DFT results

formula & symmetry & system & theory & remark & result & experimental value \\
\hline
antimony(III) sulfide & P2$_{1}$/c, monoclinic & substitutional silicon impurity at the antimony site (Si$_\text{Sb}$) (site 1 of 2), 1 in 16 & DD-r2SCANH & - & calculated largest eigenvalue gap in the neighborhood of the Fermi level 1.903 eV; calculated gap between the highest occupied and lowest unoccupied levels 1.903 eV; net magnetic moment of the simulation cell (spin only) 1 μB; largest on-site spin moment 0.256 μB & undoped Sb2S3 (Pnma): band gap = 1.7 eV (0 K) \\
La$_{2}$YSc & R3m, rhombohedral & - & HSE & doubtful: it includes the strain energy of another functional's geometry & formation energy from the elements 0.09 eV/atom & - \\
Ta2Ru3Al & P4/mmm & (110) surface, 8.8 Å film & GGA-PBEsol & - & calculated band-gap energy 0.00 eV & - \\
Sr2Pt3PdSi4 & P-4m2 & - & GGA-PBEsol & - & DOS within ~0.4 eV of E$_{F}$ 0.463 states/eV per atom & - \\
Ru$_{3}$PtGa$_{4}$ & R$\bar{3}$m, rhombohedral & - & r²SCAN & - & a-axis length 4.256 Å; c 20.93 Å & - \\
NpCuPO & P4/nmm, tetragonal & neutral copper-on-phosphorus antisite (Cu$_\text{P}$), 32-atom cell & GGA-PBEsol & - & average outward displacement of the defect's nearest neighbors 0.067 Å; maximum atomic displacement in the host lattice 0.069 Å & - \\
WCr4Al & F-43m & Co substituting for Cr, 1 in 16 & r²SCAN & - & DOS within ~0.4 eV of E$_{F}$ 0.756 states/eV per atom & - \\
Ag2CdP2S6 & C2/c & sheet, 1 layer & LDA & - & calculated band-gap energy 1.88 eV & bulk Ag2CdP2S6 (C2/c): band gap = 2.49 eV (298 K, diffuse reflectance) \\